Q: What does vdW-DF-cx give for ordered Mg0.5Hg0.5Se (P3m1) (-2.25% uniaxial deformation along [1-100], cell otherwise fixed) (remark: without LO-TO splitting)?
A: The top zone-centre optical mode is 286 1/cm.

Q: What does DFT-r2SCAN give for Al2RhRu (Fm-3m) (with the lattice vectors of RuCoAl2)?
A: The DOS within ~0.2 eV of EF is 0.234 states/eV per atom, the average Fermi velocity is 9.463 10⁵ m/s, the G_VRH is 161.0 GPa, the Young's modulus E in the Hill approximation is 407.9 GPa, the elastic stiffness constant C11 is 509.6 GPa and the elastic stiffness constant C12 is 182.4 GPa.

Q: What does DFT-PBE give for orthorhombic palladium monogermanide (+1% uniaxial deformation along [100], cell otherwise fixed)?
A: The mean nearest-neighbour distance is 2.525 Å, the min. Ge–1NN distance is 2.525 Å and the longest Ge bond length in the first coordination shell is 3.008 Å.

Task: estimate the DFT-PBEsol result for RbCsSCl6 (P42/mmc) (remark: doubtful).
Answer: harmonic average of the effective mass of holes over crystal directions 2.238 m₀

Task: estimate the DFT (LDA) result for GeSi2O6 (C2).
Answer: computed bandgap 4.57 eV

Task: estimate the DFT-PBEsol result for Na2CoGeO4 (Pmn21) (-2% biaxial strain in the (100) plane).
Answer: longest Ge bond length in the first coordination shell 1.788 Å and (100) out-of-plane strain 1.464 %

Task: estimate the DFT-PBE result for Ge3Si13 (Cm).
Answer: harmonic average of the effective mass of holes over crystal directions 0.194 m₀

Task: estimate the DFT-PBE result for AlGa2Sc3N6 (Cm).
Answer: computed bandgap 2.43 eV

Task: estimate the DFT-PBE result for In2PbO4 (Cc).
Answer: ⟨dNN⟩ (In site, 4-fold coordination) 2.082 Å

Task: estimate the DFT-PBEsol result for cadmium metastannate (Cm).
Answer: E_form -1.41 eV atom⁻¹

In the lab, unstrained BN (P63/mmc) shows a volume of 9.04 Å³/atom (diffraction).
Task: estimate the rev-vdW-DF2 result for h-BN (P63/mmc) (+1.6% uniaxial strain along [11-20]).
Answer: atomic volume 9.0 Å^3/atom

In experiments on ZrO2 (Pca21), the volume is 11.28 Å³/atom (diffraction).
Task: estimate the PET-OMAD-S (machine-learned potential) result for polar orthorhombic zirconia.
Answer: atomic volume 11.2 Å^3/atom

Task: estimate the MACE-MPA-0 (machine-learned potential) result for SnSb7 (R3m).
Answer: elastic stiffness constant C44 5.57 GPa, VRH Poisson's ratio 0.361, polycrystalline longitudinal elastic wave velocity vl 2.719 km/s, aggregate shear-wave velocity VS 1.268 km/s and θD from elastic constants 133.5 K

Task: estimate the PBE+D3 result for ordered In0.5GaAl0.5O3 (R3) (-4.5% biaxial strain parallel to (0001)).
Answer: harmonic average of the effective mass of holes over crystal directions 1.963 m₀

In experiments on InP (P63mc), the band gap is 1.42 eV (nanostructure, 300 K, photoluminescence).
Task: estimate the PBE+D3(BJ) result for wurtzite InP (P63mc).
Answer: computed bandgap 0.64 eV

Task: estimate the PBE+D3(BJ) result for TeCrO6 (Pm).
Answer: lowest zone-center optical phonon frequency (negative if imaginary) 65.62 1/cm